DFT results

* Al<sub>2</sub>S<sub>3</sub> (R-3c, No. 167): full matrix elements in PBEsol, on HSE06's bands electron mobility μ<sub>e</sub> (full matrix elements) 140 cm2/V·s
* Cd<sub>2</sub>HgSeTe<sub>2</sub> (I-4m2, No. 119): r2SCAN+rVV10 net spin moment 0.00 μ_B/atom
* OSZr (P2<sub>1</sub>3, No. 198): r2SCANh atomic volume 15.5 Å^3/atom; vs measured: volume = 15.40 Å³/atom (diffraction)
* monoclinic Er₂Mn₂Si₂C (C2/m): r2SCAN+DMFT at 600 K with a fixed double counting (remark: 4f levels left out) DMFT luminous transmittance of a 10 nm thick metallic film 28 %, paramagnetic gap from the DMFT optics calculation 0.0 eV, DMFT optical conductivity integrated up to 0.5 eV, normalized to the band-structure value 91 %, α<sub>DMFT</sub>(λ = 5000 nm) 20.9 per μm, DMFT reflectance at 5000 nm 79 %, DMFT solar absorptance of a flat surface 48.3 %
* Cl<sub>8</sub>MgNa<sub>6</sub> Suzuki phase: DFT-r2SCAN enthalpy of formation -2.12 eV/atom
* PbCu2O2 (C2/c): r2SCAN+rVV10 shear modulus 20 GPa, Young's modulus 55 GPa
* La5Sb4Te (Immm), (103) surface: r2SCAN+rVV10 vacuum work function 3.41 eV
* Co3(P2O7)2 (P21/c): r2SCAN+U atomic volume 11.6 Å^3/atom
* Ge<sub>7</sub>Ir<sub>5</sub> (I4mm, No. 107): DFT-r2SCAN hyperbolic window width ΔE 0.00 eV, CIELAB chroma 4, lightness index L* 74.4, a* (redness/greenness) -3, CIE 1976 colour parameter b* 3, plasma energy (minimum over polarisation directions) 2.34 eV
* In<sub>2</sub>O<sub>7</sub>Si<sub>2</sub> (101) (P2<sub>1</sub>/c, No. 14): DFT-r2SCAN surface energy 1.29 J m-2
* CaGa<sub>4</sub>Ni (Cmcm, No. 63): DFT-r2SCAN volumetric mass density 6.11 g/cm³, energy above the convex hull of competing phases 42 meV per atom, cohesive energy E<sub>c</sub> 3.46 eV/atom, total DOS at the Fermi energy 0.31 per eV per atom
* CuMo2O7 (P2/c): r2SCAN+U atomic volume 15.3 Å^3/atom